First-principles data

Li2CdFeO3 (P42/mnm); PBE+U; a-axis lattice constant: 9.602 Å; lattice parameter c: 3.797 Å
tetragonal TaNbN (P4/nmm, tetragonal); DFT (PBEsol); a-axis lattice constant: 3.122 Å; lattice parameter c: 7.911 Å; density: 12.40 g/cm3; mean nearest-neighbour (NN) spacing: 2.202 Å; minimum distance from N to its nearest neighbors: 2.201 Å; distance from nitrogen to the furthest atom in its first coordination sphere: 2.227 Å
perite PbBiO₂Cl; DFT (PBE); a-axis lattice constant: 5.704 Å; b-axis lattice constant: 12.69 Å; lattice parameter c: 5.645 Å; density: 7.860 g/cm3; mean nearest-neighbour (NN) spacing: 2.505 Å; minimum distance from Bi to its nearest neighbors: 2.247 Å [measured: a = 5.627, b = 12.425, c = 5.575 Å (diffraction, on the paper's own axes), density = 8.16 g/cm³ (perite)]
orthorhombic Sc₃Ta₃Al₂N₂ (Amm2, orthorhombic), uniaxial [100] strain of +2%; DFT (PBEsol); a-axis lattice constant: 8.785 Å; b-axis lattice constant: 3.197 Å; lattice parameter c: 10.99 Å; density: 8.172 g/cm3; mean nearest-neighbour (NN) spacing: 2.293 Å; minimum distance from N to its nearest neighbors: 2.140 Å
monoclinic In₂Ga₃As₅ (C2, monoclinic), uniaxial [100] strain of -1.2%; DFT (PBEsol); a-axis lattice constant: 12.84 Å; b-axis lattice constant: 5.864 Å; lattice parameter c: 9.127 Å; density: 5.484 g/cm3; mean nearest-neighbour (NN) spacing: 2.485 Å; minimum distance from Ga to its nearest neighbors: 2.450 Å
BaSrCr4O8 (Immm); PBE+U; a-axis lattice constant: 3.959 Å; b-axis lattice constant: 8.462 Å; lattice parameter c: 12.00 Å
monoclinic titanium orthosilicate (P2, monoclinic); DFT (r2SCAN); a-axis lattice constant: 5.244 Å; b-axis lattice constant: 9.455 Å; lattice parameter c: 5.913 Å; density: 2.378 g/cm3; mean nearest-neighbour (NN) spacing: 1.683 Å; conventional-cell β: 91.06 deg
orthorhombic KLaHf₂O₆ (Amm2, orthorhombic), under 4 GPa pressure; DFT (PBE); a-axis lattice constant: 8.243 Å; b-axis lattice constant: 5.764 Å; lattice parameter c: 5.786 Å; density: 7.622 g/cm3; mean nearest-neighbour (NN) spacing: 2.184 Å; average Hf-site bond length (6 nearest neighbors): 2.061 Å
4H-BaSrMn₂O₆; DFT (PBEsol) (remark: not the ground state); a-axis lattice constant: 5.548 Å; lattice parameter c: 9.104 Å; density: 5.896 g/cm3; mean nearest-neighbour (NN) spacing: 2.077 Å; minimum distance from O to its nearest neighbors: 1.902 Å; distance from oxygen to the furthest atom in its first coordination sphere: 1.903 Å
ReSSe, sheet; DFT (PBEsol); a-axis lattice constant: 3.070 Å; mean nearest-neighbour (NN) spacing: 2.431 Å; geometric thickness (center to center of the outermost atoms): 3.436 Å
cristobalite-like boron phosphate, -2% biaxial strain parallel to (001); DFT (PBE); a-axis lattice constant: 4.351 Å; lattice parameter c: 6.786 Å; density: 2.735 g/cm3; mean nearest-neighbour (NN) spacing: 1.484 Å; minimum distance from O to its nearest neighbors: 1.472 Å; distance from oxygen to the furthest atom in its first coordination sphere: 1.542 Å [measured: BPO4 (tetragonal, I-4): density = 2.807 g/cm³ (X-ray density, hydrothermally grown); unstrained BPO4 (high-cristobalite type, I-4): a = 4.332, c = 6.64 Å (X-ray diffraction)]
trigonal WHfTe₄ (P3m1, trigonal); rev-vdW-DF2; a-axis lattice constant: 3.748 Å; lattice parameter c: 13.69 Å; density: 8.700 g/cm3; mean nearest-neighbour (NN) spacing: 2.813 Å; minimum distance from Te to its nearest neighbors: 2.773 Å; distance from tellurium to the furthest atom in its first coordination sphere: 2.856 Å
tetragonal Ba₂ZrPbO₆ (P4/mmm, tetragonal), uniaxial [110] strain of -2%; DFT (PBEsol); a-axis lattice constant: 4.215 Å; lattice parameter c: 8.472 Å; density: 7.384 g/cm3; mean nearest-neighbour (NN) spacing: 2.262 Å; minimum distance from O to its nearest neighbors: 2.068 Å; distance from oxygen to the furthest atom in its first coordination sphere: 2.168 Å
monoclinic MoReTe₄ (Cm, monoclinic), uniaxial [010] strain of -1.5%; PBE+D3(BJ); a-axis lattice constant: 14.34 Å; b-axis lattice constant: 3.338 Å; lattice parameter c: 6.225 Å; density: 8.982 g/cm3; mean nearest-neighbour (NN) spacing: 2.690 Å; minimum distance from Re to its nearest neighbors: 2.655 Å
tetragonal NiFe (P4/mmm, tetragonal); DFT (PBE); a-axis lattice constant: 2.467 Å; lattice parameter c: 11.15 Å; density: 8.404 g/cm3; mean nearest-neighbour (NN) spacing: 2.467 Å; minimum distance from Ni to its nearest neighbors: 2.467 Å; distance from nickel to the furthest atom in its first coordination sphere: 2.526 Å [measured: NiFe (tetrataenite, P4/mmm): density = 8.275 g/cm³ (calculated from cell)]
21R-silicon carbide (R3m, rhombohedral), +2% biaxial strain parallel to (0001); DFT (PBEsol); a-axis lattice constant: 3.142 Å; lattice parameter c: 52.68 Å; density: 3.104 g/cm3; mean nearest-neighbour (NN) spacing: 1.895 Å; minimum distance from Si to its nearest neighbors: 1.893 Å; distance from silicon to the furthest atom in its first coordination sphere: 1.917 Å [measured: unstrained SiC (21R, R3m): a = 3.08, c = 52.89 Å; unstrained SiC (phase not stated): density = 3.2 g/cm³ (fiber)]
tetragonal Hf₂Ir₃Pt₃B₂ (P4mm, tetragonal); DFT (PBE); a-axis lattice constant: 3.971 Å; lattice parameter c: 9.540 Å; density: 17.01 g/cm3; mean nearest-neighbour (NN) spacing: 2.229 Å
TiZn₂ Laves phase; DFT (PBEsol); a-axis lattice constant: 4.982 Å; lattice parameter c: 8.021 Å; density: 6.881 g/cm3; mean nearest-neighbour (NN) spacing: 2.586 Å; minimum distance from Ti to its nearest neighbors: 2.894 Å; distance from titanium to the furthest atom in its first coordination sphere: 3.068 Å [measured: a = 5.064, c = 8.21 Å (MgZn2 type (C14), X-ray diffraction)]
orthorhombic BaZrGe₂ (Pmn2₁, orthorhombic), uniaxial [010] strain of -2%; DFT (LDA); a-axis lattice constant: 3.910 Å; b-axis lattice constant: 8.492 Å; lattice parameter c: 5.522 Å; density: 6.771 g/cm3; mean nearest-neighbour (NN) spacing: 2.767 Å; minimum distance from Ge to its nearest neighbors: 2.604 Å
lanthanum diiodide, sheet; DFT (PBEsol); a-axis lattice constant: 3.877 Å; mean nearest-neighbour (NN) spacing: 3.317 Å; geometric thickness (center to center of the outermost atoms): 3.735 Å
trigonal tungsten semicarbide (P3̄1m, trigonal); DFT (r2SCAN); a-axis lattice constant: 5.234 Å; lattice parameter c: 4.750 Å; density: 16.79 g/cm3; mean nearest-neighbour (NN) spacing: 2.103 Å; minimum distance from W to its nearest neighbors: 2.098 Å; distance from tungsten to the furthest atom in its first coordination sphere: 2.120 Å [measured: a = 5.184, c = 4.721 Å (ε-Fe2N type, powder, quenched from 2370-2670 K, neutron diffraction); W2C (hexagonal): density = 17.3 g/cm³ (theoretical (fully dense), approximate)]
monoclinic Sn₂OF₂ (C2/m, monoclinic), +1.6% biaxial strain parallel to (100); rev-vdW-DF2; a-axis lattice constant: 9.094 Å; b-axis lattice constant: 8.032 Å; lattice parameter c: 5.262 Å; density: 5.089 g/cm3; mean nearest-neighbour (NN) spacing: 2.136 Å; minimum distance from O to its nearest neighbors: 2.082 Å [measured: Sn2OF2 (C2/m): a = 9.296, b = 8.076, c = 5.074 Å (diffraction structure determination, on the paper's own axes); unstrained Sn2OF2 (C2/m): density = 5.11 g/cm³ (single crystal, measured density)]
orthorhombic RbMnTlF₆ (Imma, orthorhombic); PBE+U; a-axis lattice constant: 7.760 Å; b-axis lattice constant: 8.182 Å; lattice parameter c: 11.31 Å
tetragonal BaHfFe₂Si₂ (P4mm, tetragonal); DFT (PBE); a-axis lattice constant: 3.961 Å; lattice parameter c: 7.855 Å; density: 6.517 g/cm3; mean nearest-neighbour (NN) spacing: 2.535 Å; minimum distance from Fe to its nearest neighbors: 2.312 Å; distance from iron to the furthest atom in its first coordination sphere: 2.801 Å